Computed values

formula, space group, system, theory, mean atomic volume [Å3/atom], experimental value
Sn2SSe3, P3m1, -, PBE+D3(BJ), 24.7, -
tetragonal BiOBr, P4/nmm, -, PBE+D3(BJ), 20.9, volume 20.64 Å³/atom (diffraction)
Ga2PAs, R3m, -, PET-OMat-S (machine-learned potential), 22.3, -
gadolinium mononitride, Fm-3m, -, GGA-PBEsol, 14.9, volume 15.62 Å³/atom (diffraction)
CuPt-ordered InGaP2, R3m, -, MACE-MPA-0 (machine-learned potential), 23.9, -
BaSrHf2O6, P4/mmm, "(001) biaxial strain, ε = -1%", GGA-PBE, 14.4, -
EuSnN2, P3m1, "(10-10) biaxial strain, ε = -2%", GGA-PBE, 18.1, -
tetragonal SrHfO3, I4/mcm, at 2.5 GPa, PET-OMat-S (machine-learned potential), 13.7, -